Calculated properties

Task: estimate the r2SCAN result for Ba122 in I4/mmm.
Answer: formation energy -0.7 eV per atom

Q: What does r2SCAN give for YZnPO in R-3m?
A: The magnetic moment is 0.0 μB per atom.

Q: What does r2SCAN give for Hf2BP in P63/mmc?
A: The density is 10.27 g/cm³, the energy above competing phases is 122 meV/atom, the cohesive energy is 6.64 eV/atom and the states at Fermi level is 0.25 per eV per atom.

Q: What does r2SCAN give for BaSrAl2O5 in P4/mmm?
A: The magnetic moment is 0.0 μB per atom.

Q: What does r2SCAN give for Hf2OsIrP2 in P-62m (nonmagnetic calculation)?
A: The volume is 15 Å³ per atom.

Task: estimate the r2SCAN result for ordered MnAs0.5P0.5 in R3m.
Answer: volume 21 Å³ per atom

Q: What does r2SCAN give for Mn2RuTlTe in P4/nmm?
A: The calculated band gap is 0.0 eV.

Task: estimate the r2SCAN result for Sc2CBr in P63/mmc.
Answer: energy given off on taking up solid Mg 0.00 eV per atom

Task: estimate the r2SCAN result for La2CuNiO5 in P4/mmm.
Answer: strain at the best match to Fe(001) that keeps its symmetry 3.2 %, smallest cell that fits Fe(001) within 2% 148 Å², strain at the best simple match to Fe(001) that keeps its symmetry 3.2 % and strain at the best simple match to Fe(001) 3.2 %

Task: estimate the r2SCAN result for La2Co2Br in P-6m2.
Answer: volume 25 Å³ per atom

As measured, Co2MnGe (Fm-3m) has an ordered moment of 3.61 μB (for Mn, spin moment, neutron scattering) and a saturation magnetisation of 1.259 T (L21).
Task: estimate the r2SCAN result for Co2MnGe in Fm-3m.
Answer: largest atomic moment 3.17 μB, magnetisation 1.27 T, size of the spin polarisation at Fermi level 80 % and lead of parallel spins over the best other order 150 meV per magnetic atom

Task: estimate the r2SCAN result for Th2CBr in P63/mmc.
Answer: density 9.88 g/cm³, energy above competing phases 30 meV/atom, cohesive energy 6.15 eV/atom and states at Fermi level 0.61 per eV per atom

In experiments on VMn (Pm-3m), the volume is 12.19 Å³/atom (diffraction).
Q: What does r2SCAN give for CsCl-type VMn?
A: The volume is 13 Å³ per atom.

Task: estimate the r2SCAN+U result for CrVO3 in P21/m.
Answer: largest atomic moment 2.37 μB, magnetisation 0.00 T and lead of parallel spins over the best other order -124 meV per magnetic atom

Task: estimate the r2SCAN result for Mn6NiGaSn in P3m1.
Answer: magnetic moment 0.0 μB per atom

Q: What does r2SCAN give for MnNiAl in I4mm?
A: The formation energy is -0.4 eV per atom.

Experiment gives LaMn2Si2 (I4/mmm) an ordered moment of 2.4 μB (for Mn, 2 K, neutron diffraction) and a saturation moment per atom of 0.616 μB (ThCr2Si2 type, powder, 4.2 K, at 20 kOe, Faraday method).
Task: estimate the r2SCAN result for LaMn2Si2 in I4/mmm.
Answer: largest atomic moment 3.53 μB, magnetisation 0.00 T, size of the spin polarisation at Fermi level 0.0 % and lead of parallel spins over the best other order -127 meV per magnetic atom

Task: estimate the r2SCAN+U result for cubic perovskite thallium manganese chloride.
Answer: strain at the best simple match to Ni(001) that keeps its symmetry 2.2 %

In the lab, ZrCo (Pm-3m) shows a density of 7.7 g/cm³.
Q: What does PBEsol give for B2 zirconium cobalt?
A: The density is 8.08 g/cm³ and the states at Fermi level is 1.16 per eV per atom.

In experiments on Co2B (I4/mcm), the density is 8.1 g/cm³.
Q: What does r2SCAN give for dicobalt boride in I4/mcm?
A: The density is 8.28 g/cm³, the energy above competing phases is 9 meV/atom, the cohesive energy is 5.40 eV/atom and the states at Fermi level is 0.41 per eV per atom.

Experimentally, LiMnO2 (I41/amd) has a volume of 9.22 Å³/atom (diffraction).
Q: What does r2SCAN+U give for t-lithium manganese(III) oxide?
A: The volume is 9 Å³ per atom.